Simulation summary

RuInO4 (001) surface (P2/c), t_film = 10.4 Å; r2SCAN (remark: not the ground state); net magnetic moment μ 0.33 μ_B/atom
WC-type VC; HSE06; net magnetic moment μ 0.45 μ_B/atom
PuSbTe (P4/nmm); PBEsol; net magnetic moment μ 1.63 μ_B/atom
Mn2Au3Al (110) surface (P4mm), t_film = 7.1 Å; HSE06; net magnetic moment μ 1.49 μ_B/atom
NiCo2Se4 (C2/m), (010) surface, 5.3 Å film; r2SCAN; net magnetic moment μ 0.15 μ_B/atom
TaMnTe2 (P21/c), 2D form, 1-layer; rVV10; net magnetic moment μ 0.15 μ_B/atom
Co4NiPtAl6 (C2/m); PBEsol; net magnetic moment μ 0.17 μ_B/atom
VSCl (C2/m), 2D form, 2-layer; HSE06+D3(BJ); net magnetic moment μ 0.67 μ_B/atom
Pt5PdCo5Ni (Cm); r2SCAN; net magnetic moment μ 1.13 μ_B/atom
cubic double perovskite Sr2CrReO6; PBEsol (remark: doubtful); net magnetic moment μ 0.10 μ_B/atom [lab value: Sr2CrReO6 (Fm-3m): saturation moment per atom 0.129 μB (film, magnetometry)]
FeN4 (P-1), (110) surface, 3.6 Å film; HSEsol; net magnetic moment μ 0.40 μ_B/atom
VSnO2 (11-20) surface (R-3m), t_film = 4.6 Å; HSE03; net magnetic moment μ 0.47 μ_B/atom
NbVSe4 (C2/m); LDA; net magnetic moment μ 0.24 μ_B/atom
MnFe2Ni3 (Amm2), (010) surface, 3.4 Å film; BEEF-vdW; net magnetic moment μ 2.02 μ_B/atom
RbGdTe4 (100) surface (P4/nbm), t_film = 10.1 Å; PBEsol; net magnetic moment μ 1.17 μ_B/atom
NpCl3 (0001) surface (P63/m), t_film = 10.5 Å; HSEsol; net magnetic moment μ 1.00 μ_B/atom
AlPtNi12Cu2 (I4/mmm); HSE06; net magnetic moment μ 0.66 μ_B/atom
FePdNi3 (P-1); LDA; net magnetic moment μ 1.00 μ_B/atom
Ni2Fe2Co2Pd (Pm); r2SCAN; net magnetic moment μ 1.58 μ_B/atom
CsK2OsO4 (100) surface (I-4m2), t_film = 16.0 Å; r²SCAN+rVV10; net magnetic moment μ 0.12 μ_B/atom
Y6FeSn2 (P-62m); r2SCAN; net magnetic moment μ 0.12 μ_B/atom
Fe4Ir (110) surface (I4/m), t_film = 9.1 Å; PBEsol; net magnetic moment μ 2.22 μ_B/atom
Nb2VIr5 (Amm2); revTPSS; net magnetic moment μ 0.13 μ_B/atom
perovskite YVO3 (100) surface (Pnma), t_film = 8.4 Å; r2SCAN; net magnetic moment μ 0.40 μ_B/atom